First-principles data

Compound & Space group & System & Functional & Remark & Calculated energy gap [eV] & observed \\
\hline
monoclinic ZrMoO5 & #6 & - & GGA-PBE & - & 0.8 & - \\
Bi3Sb & Pm & +2.25% uniaxial strain along [001] & DFT-LDA & - & 0.0 & - \\
beta-trisilicon tetranitride & - & +0.8% uniaxial strain along [0001] & GGA-PBE & - & 4.1 & unstrained Si3N4 (amorphous): band gap = 5.0 eV (stoichiometric) \\
TiSeTe & - & two-dimensional (2D) nanosheet & HSE & - & 1.0 & - \\
rhombohedral In6CrO12 & #148 & - & SCAN & - & 1.0 & - \\
tellurium(I) iodide & - & two-dimensional (2D) nanosheet, -1.5% biaxial strain in its plane & HSE06@PBE & - & 1.5 & - \\
monoclinic HfTa2Mo3C6 & #6 & +5.4% shear strain between [001] and [010] & GGA-PBEsol & - & 0.0 & - \\
Sb2S3 & - & sheet & BLYP+D3 & - & 1.2 & - \\
monoclinic HfNb & #11 & - & GGA-PBE & - & 0.0 & HfNb (phase not stated): band gap = 0 eV (a metal, no gap) \\
hexagonal InAlO3 & #194 & -0.75% biaxial strain in the (0001) plane & GGA-PBEsol & - & 2.4 & - \\
β-InSe & P63/mmc & - & DFT-LDA & doubtful: the gap is so narrow that the bands may be crossed or inverted & 0.1 & band gap = 1.34 eV (as the energy of the lowest free exciton, at 17 K, by optical absorption, on a single crystal) \\
monoclinic Ni4GeSi3 & #6 & on the lattice of Pt4GeSi3 & r²SCAN & - & 0.0 & - \\